DFT results

When the (10-10) surface of Li3N (P6/mmm) (9.4 Å film) is calculated with HSE06@PBE, the calculated band gap is 1.86 eV. Experiment gives bulk Li3N (hexagonal alpha-Li3N, P6/mmm) a band gap of 2.18 eV (single crystal, optical measurement).
When the (100) ordered Mg<sub>0.2</sub>Cd<sub>0.2</sub>Hg<sub>0.6</sub>S surface (Imm2, no. 44) (8.3 Å film) is calculated with r2SCAN meta-GGA, the calculated band gap is 1.43 eV.
We ran MACE-MPA-0 (machine-learned potential) on ScBi<sub>2</sub>AlO<sub>6</sub> (R3, no. 146) and found that its formation energy is -2.24 eV per atom.
When a neutral magnesium vacancy (VMg) in LiSr<sub>4</sub>Mg (I422, no. 97) (24-atom cell, from the pure elements) is calculated with DFT (PBEsol), the formation energy is 0.50 eV.
When the (010) ordered Sc<sub>0.4</sub>In<sub>0.4</sub>Al<sub>0.2</sub>N surface (Imm2, no. 44) (9.1 Å film) is calculated with DFT (PBE), the ionization potential is 4.07 eV.
We ran HSE06 hybrid DFT on the (10-10) SrMg<sub>2</sub>FeH<sub>8</sub> surface (P-3m1, no. 164) (7.8 Å film) (remark: doubtful) and found that its electron affinity is 1.50 eV.
When ordered Ga<sub>2.5</sub>Al<sub>0.5</sub>N<sub>2</sub>P (Cm, no. 8) is calculated with PET-MAD-S 1.6+D3(BJ) (machine-learned potential), the bulk modulus is 143 GPa.
We ran DFT (PBEsol) on a (11-20) film of KBiS2 (about 10 Å thick, with Na for the outermost K) and found that its ionization potential is 4.79 eV.
We ran r2SCAN meta-GGA on InGa<sub>3</sub>Al<sub>2</sub>As<sub>6</sub> (Pm, no. 6) and found that its hole mass (harmonic mean over directions) is 0.163 m_e and its energy of mixing from In2AlAs3 and Ga2AlAs3 in the Pm structure is 11.15 meV/atom.
We ran rev-vdW-DF2 on a 2D sheet of α-SnSe (Pnma, no. 62) (2 layers) and found that its calculated band gap is 0.80 eV. Experimentally, SnSe (alpha phase, Pnma) has a band gap of 1.4 eV (few layers, film, 6 layers, 4.2 K, scanning tunneling spectroscopy).
When a 2D sheet of 1T-Nb<sub>2</sub>CS<sub>2</sub> (P-3m1, no. 164) (2 layers) is calculated with DFT-LDA, the work function is 5.77 eV.
We ran DFT (PBE) on nitrogen at the oxygen position (NO) in CsOs<sub>2</sub>O<sub>6</sub> (I4<sub>1</sub>/amd, no. 141) (1 in 24) (remark: doubtful: it includes the strain energy of another functional's geometry) and found that its substitution energy is 2.14 eV.
When SnCSi<sub>4</sub> (P1, no. 1) is calculated with r2SCAN meta-GGA (remark: doubtful: it includes the strain energy of another functional's geometry), the formation energy is 0.22 eV per atom.
We ran MACE-MPA-0 (machine-learned potential) on ordered Mg<sub>0.5</sub>Zn<sub>0.5</sub>O (R3m, no. 160) and found that its formation energy is -2.16 eV per atom.
When the (100) SrLaGaO<sub>4</sub> surface (I4mm, no. 107) (3.8 Å film) is calculated with DFT (PBE), the electron affinity is 1.35 eV.
When the (100) surface of MgSc2Ga2 (P4/mbm) (14.5 Å film) is calculated with DFT (PBEsol), the density of states within about 0.2 eV of the Fermi level is 0.810 states/eV per atom.
We ran DFT (PBE) on the (11-20) PdNi surface (R-3m, no. 166) (8.1 Å film) and found that its net magnetic moment is 0.56 μB per atom.
When a (100) film of CoAl (about 8 Å thick (on the ordered crystal's own axes), with Ga for the outermost Al) is calculated with DFT (PBE), the mean distance to the nearest neighbour is 2.446 Å, the height between the outermost atoms is 7.091 Å and the distance from a replaced site to the nearest atom of the rest of the film is 2.467 Å.
When CoNi3Ge2Si2 (Pm) is calculated with DFT (PBE), the density of states within about 0.4 eV of the Fermi level is 0.344 states/eV per atom.
When the (001) ordered W<sub>0.5</sub>Mo<sub>0.5</sub> surface (P2<sub>1</sub>/m, no. 11) (15.6 Å film) is calculated with AM05 (remark: doubtful: it includes the strain energy of another functional's geometry), the surface energy is 3.47 J/m².
We ran DFT (PBEsol) on Fe<sub>2</sub>TeSO<sub>8</sub>F<sub>2</sub> (C2, no. 5) (remark: not the ground state) and found that its volume is 12.9 Å³ per atom.
When the (100) surface of Sc4AlN5 (C2/m) (13.6 Å film) is calculated with DFT-LDA, the work function is 3.42 eV.
We ran DFT (PBE) on the (11-20) CdSnMoO<sub>6</sub> surface (P312, no. 149) (5.3 Å film) and found that its mean distance to the nearest neighbour is 1.893 Å, its distance between the film's outermost nuclei is 5.219 Å and its shortest distance between two atoms is 1.766 Å.
When the (11-20) AgTlSe<sub>2</sub> surface (R3m, no. 160) (8.7 Å film) is calculated with DFT (PBEsol), the electron affinity is 5.11 eV.
When a neutral oxygen vacancy (VO) (next to 6 Mg) in Mg<sub>2</sub>ZnO<sub>3</sub> (P-3m1, no. 164) (24-atom cell, from the pure elements) is calculated with PBE+D3 (remark: doubtful: it includes the strain energy of another functional's geometry), the formation energy is 7.01 eV.
When the (11-20) ordered Ta<sub>0.5</sub>Nb<sub>0.5</sub>C surface (R-3m, no. 166) (6.3 Å film) is calculated with DFT (PBE), the work function is 4.10 eV.
We ran LAK on the (11-20) ordered Ga<sub>0.5</sub>Al<sub>0.5</sub>P surface (R3m, no. 160) (7.8 Å film) and found that its electron affinity is 4.05 eV.
When the (11-20) surface of Y2OTe2 (P-6m2) (4.0 Å film) is calculated with HSE06@PBE, the ionization potential is 4.66 eV.
We ran DFT (PBEsol) on the (010) BaAg<sub>2</sub>HfO<sub>4</sub> surface (C2/m, no. 12) (5.1 Å film) and found that its surface energy is 0.76 J/m².
We ran r2SCAN meta-GGA on Ni<sub>9</sub>Al<sub>2</sub>Ge (P-3m1, no. 164) and found that its largest spin moment on one atom is 0.272 μB.
When a 2D sheet of Sn<sub>2</sub>SbS<sub>2</sub>I<sub>3</sub> (Cmc2<sub>1</sub>, no. 36) (1 layer) is calculated with rev-vdW-DF2, the ionization potential is 5.65 eV.
When TiNF (I4<sub>1</sub>md, no. 109) is calculated with SCAN, the calculated widest gap near the Fermi level is 1.970 eV and the calculated gap between filled and empty levels is 1.970 eV.